Task: estimate the r2SCAN result for Mn3Co4Ge (space group I4/mmm, tetragonal).
Answer: mean atomic volume 11.8 Å³/atom

In the lab, Zn (P63/mmc) shows a volume of 15.21 Å³/atom (diffraction).
Task: estimate the r2SCAN+rVV10 result for hcp Zn (space group P63/mmc) (no spin).
Answer: mean atomic volume 14.1 Å³/atom

Experiment gives In2Ge2O7 (C2/m) a volume of 12.73 Å³/atom (300 K, diffraction).
Q: What does r2SCAN give for indium germanate (In2Ge2O7) (space group Fd-3m, cubic)?
A: The mean atomic volume is 10.5 Å³/atom.

Q: What does r2SCAN give for Mg14CdSn (space group P-6m2, hexagonal)?
A: The mean atomic volume is 22.3 Å³/atom.